Computed values

Crystal, Space group, Functional, Atomic volume [Å3/atom], experiment
SrSbP, P4/nmm, GGA-PBEsol, 28.2, -
rock-salt BrLi, -, MACE-MPA-0 (machine-learned potential), 21.1, volume = 20.81 Å³/atom (diffraction)
L12-ordered Fe3Pt, -, GGA-PBEsol, 12.3, volume = 12.97 Å³/atom (diffraction)
Al3Ga3Ni2Pt2, Pm, LDA, 14.4, -